DFT results

MoWAl (space group I4mm)
functional: r²SCAN
bulk resistivity at room temperature: 48.2 μΩ·cm

yttrium nickel borocarbide (YNi2B2C) (space group I4/mmm), (100) biaxial strain, ε = -2.4%
functional: r²SCAN
bulk resistivity at room temperature: 25.9 μΩ·cm
experimental value: unstrained YNi2B2C (I4/mmm): resistivity = 50 μΩ cm (polycrystal, 300 K, four-probe)

IrRh2Pt (space group I4/mmm)
functional: PBEsol
bulk resistivity at room temperature: 6.8 μΩ·cm

L12 PdAu3 (space group Pm-3m)
functional: PBEsol
bulk resistivity at room temperature: 2.5 μΩ·cm

hcp Zn (space group P63/mmc), started as Cmcm
functional: r²SCAN
bulk resistivity at room temperature: 6.2 μΩ·cm
experimental value: resistivity = 6 μΩ cm (approximate value)

HfCuGeSi (space group P4/nmm)
functional: PBEsol
bulk resistivity at room temperature: 19.0 μΩ·cm

LiAl3 (space group Cmmm)
functional: r²SCAN
bulk resistivity at room temperature: 5.3 μΩ·cm

MoP (space group P-6m2)
functional: r²SCAN
bulk resistivity at room temperature: 11.1 μΩ·cm